At the GGA-PBE level, defect chalcopyrite CdGa2S4 in I-4 shows an effective mass of electrons of 0.21 m_0. Measurements on it find an electron mass of 0.19 m_e (single crystal, in the basal plane, 10 K, analysis of measured exciton spectra).

According to GGA-PBE, VTaO4 in Cmc21 has an effective mass of electrons of 1.41 m_0.

At the r²SCAN level, Mg2SSe in Cm shows an effective mass of electrons of 0.25 m_0.

According to r2SCAN+D3(BJ)-ATM, spinel Y2CdS4 in Fd-3m (at 0.5 GPa) has an effective mass of electrons of 0.26 m_0.

According to GGA-PBEsol, zircon-type ScPO4 in I41/amd (+1.5% uniaxial strain along [110]) (remark: doubtful) has an effective mass of electrons of 2.31 m_0.

At the GGA-PBEsol level, BaPbZrHfO6 in Pmmm (on the lattice of BaPbZrTiO6) (remark: doubtful) shows an effective mass of electrons of 0.61 m_0.

According to GGA-PBEsol, In3Ga2Al3P8 in Cm (ε_biax = -0.75% in the (001) plane) (remark: doubtful) has an effective mass of electrons of 0.37 m_0.

According to GGA-PBEsol, GeO2 (germanium(IV) oxide) in C2221 ((001) plane strained biaxially by +2%, remaining dimensions unchanged) has an effective mass of electrons of 0.49 m_0.

At the vdW-DF-cx level, Ca2SrP2O8 in R-3m shows an effective mass of electrons of 1.52 m_0.

According to LDA, vacancy-ordered double perovskite cesium hexachloropalladate has an effective mass of electrons of 1.02 m_0.

According to GGA-PBE, Cd4HgZnS6 in Cm (pressure: 2 GPa) has an effective mass of electrons of 0.11 m_0.

At the GGA-PBEsol level, Sc3In2N5 in I4/mmm (remark: doubtful: the gap is so narrow that the bands may be inverted) shows an effective mass of electrons of 0.24 m_0.

According to PBEsol+U+D3(BJ)-ATM, ZrTiO4 (zirconium titanate) in Pmmn has an effective mass of electrons of 1.10 m_0.

At the LAK level, KBiTi2O6 in Amm2 shows an effective mass of electrons of 2.69 m_0.

At the GLLB-SC level, a sheet of BN (boron nitride) (remark: doubtful) shows an effective mass of electrons of 0.56 m_0.

At the r²SCAN level, W3MoO12 in Cm (remark: doubtful) shows an effective mass of electrons of 0.42 m_0.